First-principles data

C3H6N10Te3 (P1, no. 1), at 2 GPa by rVV10 → electronic density of states near the Fermi level (within about 0.4 eV) 0.151 states/eV per atom
Li2CdSTe (P3m1), +1.5% biaxial strain in the (0001) plane by HSE06 → calculated E_gap 2.45 eV
HgPb3Te4 (P1, no. 1) by MS-PBEl → calculated E_gap 0.55 eV
C12Cl8N4S2 (C2/m) by LDA (remark: doubtful: the gap is so narrow that the bands may be crossed or inverted) → calculated smallest direct gap 0.079 eV
NaCs2NF6 (Fm-3m, no. 225), at 6 GPa by HSE06 → calculated smallest direct gap 4.374 eV, reciprocal of the direction-averaged inverse hole effective mass 6.216 m0
AlW2ZrC2 (P6_3/mmc, no. 194) by PBEsol → formation enthalpy -0.39 eV per atom
Al4CoCu2 (P4/mmm, no. 123) by HSE06 → calculated E_gap 0.00 eV
D019 SnTi3, (0001) in-plane biaxial strain of +1% by PET-OMAD-S (machine-learned potential) → ΔE vs. the undeformed cell 2.253 meV per atom, average of the two in-plane principal stresses (tension taken as positive) 2.283 GPa
In2V3Ta3 (I4mm, no. 107) by MACE-MPA-0 (machine-learned potential) → isotropic shear modulus μ (Hill approximation) 60.31 GPa, VRH-averaged elastic modulus E 159.9 GPa, elastic constant C11 230.7 GPa, elastic constant C12 95.66 GPa, elastic constant C13 128.1 GPa, elastic constant C33 213.6 GPa
Mo3Ti5C2N2 (C2, no. 5), +4.5% [100]/[010] shear strain by optB88-vdW → electronic density of states near the Fermi level (within about 0.4 eV) 0.623 states/eV per atom
AgCd2GaS4 (Pmn21) by DD-RSH-CAM → calculated E_gap 2.63 eV; vs experimental value: band gap = 2.28 eV (single crystal, 297 K, optical absorption edge)
CuPd5 (Cmmm, no. 65), (001) in-plane biaxial strain of -0.75% by r2SCAN → volume per atom 14.4 Å3/atom